Simulation summary

r2SCAN+U predicts that lithium cobalt phosphate (LiCoPO₄) (Cc) has a frequency of the softest optical mode at the Brillouin-zone center of 88 1/cm.
Meep, on r2SCAN gives SmAuSb₂ (P4/nmm) a wire-grid polarisation extinction ratio for 365 nm light of 30.2 dB and a WGP transmittance at 365 nm of 68 %.
Boltzmann equation in r2SCAN, with Li's mass set to 1 predicts that ordered LiMg₀.₅Cd₀.₅P (I-42d) (temperature: 300, mass of: Li, mass: 1.0) has an off-diagonal share of the phonon thermal conductivity at 300 K from r2SCAN Boltzmann transport with one atomic species assigned a different mass of 2.63 %, a Γ_4ph/Γ_total of heat-carrying phonons at 300 K (r2SCAN, BTE, mass of one element changed) of 6.6 %, a κ-weighted median phonon MFP at 300 K with mass substitution on one element (Boltzmann transport, r2SCAN meta-GGA) of 201.0 nm, a lattice thermal conductivity along the a axis at 300 K from the Boltzmann transport equation in r2SCAN with the atomic mass of one element changed of 5.47 W/(m·K), a r2SCAN lattice thermal conductivity κ_lat in the b direction at 300 K from the Boltzmann transport equation with one element's mass altered of 5.47 W/(m·K) and a phonon thermal conductivity in the c direction at 300 K from the BTE with r2SCAN force constants and one element assigned a different mass of 5.35 W/(m·K).
DD-RSH-CAM with spin-orbit coupling predicts that orthorhombic silver indium sulfide has a calculated E_gap of 2.1 eV. Experimentally, it has a band gap of 1.98 eV (300 K, polarized electroreflectance).
Boltzmann equation in r2SCAN+rVV10 predicts that Y₅CuTe₄ (I4/m) (remark: without scattering by electrons; metallic, and in good metals electrons carry most of the heat; the lattice part leaves out scattering by electrons, so may be too high) has a κL anisotropy (max/min) at 300 K from the r²SCAN phonon BTE of 1.73, a lattice thermal conductivity along the least conductive direction at 300 K (BTE, r2SCAN) of 6.40 W/(m·K) and a lattice thermal conductivity (κxx + κyy + κzz)/3 at 300 K (r2SCAN, BTE) of 7.96 W/(m·K).
DFT-r2SCAN gives Na3Pt7B2 (R-3m) a calculated E_gap of 0.0 eV.
AMSET without the carriers' screening of phonons (r2SCAN's bands fitted to HSE06's, with spin-orbit coupling) gives ordered Mg₀.₈₇₅Cd₀.₀₆₂₅Zn₀.₀₆₂₅O (P4/mmm) a polar optical phonon (POP) fraction of intrinsic electron scattering at 900 K of 99 %, a best-to-worst-axis S²σ ratio at 900 K from AMSET, at the electron concentration that maximizes the best-axis S²σ of 1.1, a (S²σ)_max along the best-performing axis (n-type, T = 900 K, AMSET) of 2.0 μW/(cm K²), an electron conductivity σn at 900 K (10¹⁹ electrons/cm³, AMSET) of 16 S/cm and a μn from AMSET at 900 K and 10¹⁹ electrons/cm³ of 10 cm²/(V s).
r2SCAN+U gives Ti₂VO₅ (P2₁/m) a density of 4.03 g/cm3.
r2SCAN, intrinsic part, bands filled at 300 K predicts that W₂NiB₂ (Immm) has an unconventional spin Hall conductivity (r²SCAN, spin polarisation along the spin flow) of 234 ħ/e S/cm and an intrinsic spin Hall conductivity calculated with r²SCAN of -1337 ħ/e S/cm.
r2SCAN+U gives the (021) surface of Li₂NiO₃ (C2/m) (NSP calculation) a specific surface energy of 1.4 J m⁻².
DFT-r2SCAN predicts that the (101) surface of Tb₂Mg₃Ni₂ (Cmmm) (NSP calculation) has a WF of 3.6 eV.
AMSET without the carriers' screening of phonons (r2SCAN's bands fitted to HSE06's, with spin-orbit coupling) gives TlGaSe₃ (P2₁/c) a relative contribution of polar optical phonons to hole scattering in the pure crystal at 900 K of 99 %, a ratio of the maximum p-type power factor along the best axis to the worst-axis power factor at the same carrier concentration (AMSET, 900 K) of 1.9, a p-type PF_max (AMSET, best axis, 900 K) of 1.5 μW/(cm K²), a p-type conductivity at p = 10¹⁹ cm⁻³ and 900 K (AMSET) of 1 S/cm and a hole mobility at p = 10¹⁹ cm⁻³ and 900 K (AMSET) of 1 cm²/(V s).